Computed values

ZrTiN2 (P4/mmm); optB88-vdW; θD from elastic constants 754.5 K
AuIn2 (Fm-3m); PBEsol; θD from elastic constants 174.6 K; vs expt.: Debye temperature 187 K
Au3In4Sn2 (No. 164), P-3m1 order with 67% unlike pairs; PET-OMat-S (machine-learned potential); θD from elastic constants 140.5 K
HgMg2SeTe2 (No. 119); PBEsol+D3(BJ); θD from elastic constants 155.5 K
rock-salt indium nitride; PBEsol; θD from elastic constants 498.4 K; vs expt.: InN (P63mc): Debye temperature 660 K (calorimetric, fit over narrow temperature range, heat capacity Debye fit)
Al3P2As (No. 119); PBE+D3(BJ); θD from elastic constants 474.0 K
InAl7P5As3 (No. 8); GFN1-xTB (tight binding); θD from elastic constants 369.2 K
Heusler Co2MnSi, on the lattice of Co2MnGa; LDA; θD from elastic constants 564.5 K; vs expt.: unstrained Co2MnSi (Fm-3m): Debye temperature 520 K (calorimetric, low-temperature specific heat)
Sc2GaAlSe6 (No. 146); PBEsol; θD from elastic constants 291.5 K
wurtzite CdTe (P63mc), started as Cmc21; PBE; θD from elastic constants 157.3 K; vs expt.: CdTe (F-43m): Debye temperature 158 K
PbHgS2 (No. 160); rev-vdW-DF2; θD from elastic constants 124.4 K
InGa2N3 (No. 156); LDA; θD from elastic constants 509.1 K
Au3La (No. 123); PBEsol; θD from elastic constants 141.4 K
TiTaSi2 (No. 166); PBE; θD from elastic constants 336.9 K
HgInGaTe4 (I-4); PBE; θD from elastic constants 147.6 K
full-Heusler Co2ZrGa (No. 225); PBEsol; θD from elastic constants 418.4 K